With HSEsol, we obtain for rhombohedral ordered AlAs<sub>0.75</sub>Sb<sub>0.25</sub> [R3m] (-2% uniaxial strain along [0001]) a calculated bandgap energy of 1.25 eV.
Calculations on orthorhombic ZrNbCN [Pmma] with PBEsol+DMFT yield a calculated bandgap energy of 0.00 eV.
Calculations on monoclinic Ga<sub>7</sub>P<sub>2</sub>As<sub>3</sub>Sb<sub>2</sub> [Cm] with PBEsol (remark: doubtful: the gap is so narrow that the bands may be crossed or inverted) yield a calculated bandgap energy of 0.10 eV.
With PBEsol, we obtain for tetragonal HgSe [I4/mmm] a calculated bandgap energy of 0.00 eV. In the lab, HgSe (F-43m) shows a band gap of 0.0 eV (zero-gap material).
With HSE06, we obtain for Li3TaO4 [I-43m] a calculated bandgap energy of 6.14 eV. Measurements on Li3TaO4 (alloy, Fm-3m) find a band gap of 4.65 eV.
With BEEF-vdW, we obtain for tetragonal Ir<sub>4</sub>Co<sub>5</sub>Ni [P4/mmm] a calculated bandgap energy of 0.00 eV.
Calculations on ZrMn2Pd9 [P4/mmm] (+2.4% uniaxial strain along [100], other dimensions held) with r²SCAN yield a calculated bandgap energy of 0.00 eV.
With rev-vdW-DF2, we obtain for Ag7Cu [I4/mmm] a calculated bandgap energy of 0.00 eV.
With B3PW91, we obtain for Li2AgAsI6 [R-3] (at 6 GPa) a calculated bandgap energy of 2.87 eV.
Calculations on vacancy-ordered double perovskite Cs2HfBr6 [Fm-3m] with r²SCAN yield a calculated bandgap energy of 3.68 eV.
With HSE06, we obtain for rhombohedral Be<sub>2</sub>Hg<sub>3</sub>Se<sub>2</sub>Te<sub>3</sub> [R3m] a calculated bandgap energy of 0.45 eV.
With LDA, we obtain for rhombohedral Y<sub>2</sub>ScGaO<sub>6</sub> [R-3] a calculated bandgap energy of 4.43 eV.
Calculations on Zn2SnPbAs2Sb2 [Fmm2] with r²SCAN yield a calculated bandgap energy of 0.00 eV.
Calculations on ThSi2-type YSi<sub>2</sub> (+3.6% biaxial strain in the (001) plane, other dimensions held) with r²SCAN-L yield a calculated bandgap energy of 0.00 eV. Experimentally, unstrained YSi2 (phase not stated) has a band gap of 0 eV (metallic, no gap).
With B3PW91, we obtain for hexagonal CHCl<sub>3</sub> [P6<sub>3</sub>] (at 8 GPa) a calculated bandgap energy of 6.62 eV.
With r²SCAN, we obtain for monoclinic WGaP [C2] (+3% biaxial strain in the (001) plane) a calculated bandgap energy of 0.00 eV.
Calculations on tetragonal La<sub>2</sub>AlO<sub>2</sub> [I4/mmm] (on the lattice of La2InO2) with HSEsol+SOC yield a calculated bandgap energy of 0.00 eV.
With revM11, we obtain for monoclinic Cu<sub>2</sub>HgSiSeS<sub>2</sub>Te [Cm] (+3% uniaxial strain along [001], other dimensions held) a calculated bandgap energy of 5.63 eV.
With HSE06, we obtain for trigonal Co<sub>6</sub>CAs<sub>2</sub> [P-31m] (at 10 GPa) a calculated bandgap energy of 0.00 eV.
With HSE12, we obtain for rhombohedral LiFeO<sub>3</sub> [R-3] a calculated bandgap energy of 2.81 eV.
With r²SCAN, we obtain for Ga6BAs7 [R3m] a calculated bandgap energy of 0.17 eV.
Calculations on rhombohedral Pt<sub>3</sub>Zn<sub>4</sub> [R-3m] with HSE06 yield a calculated bandgap energy of 0.00 eV.
Calculations on rhombohedral W<sub>2</sub>CoNiSi<sub>2</sub> [R-3m] (on the lattice of Ta2CoNiSi2) with r²SCAN+rVV10 yield a calculated bandgap energy of 0.00 eV.
With HSE06+D3, we obtain for monoclinic C<sub>4</sub>H<sub>4</sub>FN<sub>3</sub>O [P2<sub>1</sub>/c] (at 4 GPa) a calculated bandgap energy of 4.17 eV.
Calculations on monoclinic TaNb<sub>5</sub>C<sub>3</sub>Te<sub>6</sub> [Cm] with HSE06+D3(BJ) yield a calculated bandgap energy of 0.00 eV.
Calculations on hexagonal YAuO<sub>2</sub> [P6<sub>3</sub>/mmc] (-0.5% biaxial strain in the (0001) plane) with HSE06@PBE yield a calculated bandgap energy of 3.40 eV.
Calculations on tetragonal UPdBi<sub>2</sub> [P4/nmm] with HSE06 yield a calculated bandgap energy of 0.00 eV.
Calculations on MgPb3S2SeTe [I4mm] (+1.6% uniaxial strain along [110], other dimensions held) with LDA (VWN) yield a calculated bandgap energy of 0.64 eV.
Calculations on orthorhombic Ag<sub>2</sub>SnS<sub>2</sub>Te [Cmc2<sub>1</sub>] (+1% uniaxial strain along [100]) with HSE06 yield a calculated bandgap energy of 1.21 eV.
With M05-2X, we obtain for Rb3Na6SbAs2O12 [I222] a calculated bandgap energy of 8.02 eV.
With rev-vdW-DF2, we obtain for cubic WO<sub>2</sub> [Fm-3m] a calculated bandgap energy of 0.00 eV.
With r²SCAN+D3(BJ), we obtain for trigonal ordered Zr<sub>0.6</sub>Hf<sub>0.4</sub>S<sub>1.4</sub>Se<sub>0.6</sub> [P3m1] (on the lattice of Zr3Pt2S7Se3) a calculated bandgap energy of 0.36 eV.